* As2NiZr2 (space group #187): DFT (PBEsol) ρ 7.39 g cm⁻³, density of states at the Fermi level 0.71 per eV per atom
* H3Rh2 (space group #160): DFT (r2SCAN) (remark: the magnetic order is undecided) site magnetic moment (max.) 0.18 μ_B, net magnetization 0.12 T, magnitude of the spin polarisation P at the Fermi energy 51 %, energy of the lowest non-ferromagnetic order relative to the ferromagnetic state 3.7 meV per magnetic atom
* P4Sr3 (space group #43): r2SCAN+rVV10 with independent particles and HSE06's gap, where absorption reaches 1 per μm (remark: by direct transitions alone, 0.26 eV above the indirect gap) threshold energy hν for an absorption coefficient of 1 per micron 1.75 eV
* ScOI (space group Pmmn): DFT (r2SCAN) electron effective mass m* 1.48 m_e
* Bi3ClO2S2 (space group #107): r2SCAN+rVV10 atomic volume 20.9 Å³ per atom
* Cd2HgLiMg2 (space group #51): DFT (PBEsol) magnetic moment per atom 0.00 Bohr magnetons per atom
* AlGaSr (space group #187): DFT (r2SCAN) heat of formation -0.46 eV atom⁻¹
* CaPb4(PO4)3(OH) (space group P63): DFT (r2SCAN) magnetic moment per atom 0.00 Bohr magnetons per atom
* Pt2Se3Tl (space group #164): r2SCAN+rVV10 (remark: without LO-TO splitting) top zone-centre optical mode 224 cm-1
* cubic perovskite CaCsF3, temperature: 300: DFT (r2SCAN) lattice contribution to the thermal conductivity at 300 K, maximized over direction (Boltzmann equation, r2SCAN functional) 2.91 W/mK, minimum over directions of the lattice thermal conductivity κl at 300 K from r2SCAN Boltzmann transport 2.91 W/mK, κL,max/κL,min at 300 K (r2SCAN, BTE) 1.00, direction-averaged phonon thermal conductivity of the isotopically pure crystal at 300 K from the Boltzmann transport equation with r2SCAN 2.92 W/mK, average phonon broadening relative to mode frequency at 300 K from the BTE with the r2SCAN functional 4.7 %, fractional contribution of intermode tunnelling to κph at T = 300 K from the phonon Boltzmann equation in r2SCAN 10 %
* cubic Laves phase Ir2Np: DFT (r2SCAN) atomic volume 18.1 Å³ per atom; vs experimental value: volume = 17.46 Å³/atom (diffraction)
* BaCuSe3Y (space group #63): r2SCAN+rVV10 electron density-of-states effective mass 0.64 m_e, minimum directional electron effective mass 0.34 m_e, maximum directional electron effective mass 0.92 m_e, vertical energy gap from the conduction band edge to the next band up 0.77 eV, DOS effective mass md* for holes 0.81 m_e, minimum eigenvalue of the hole effective-mass tensor 0.40 m_e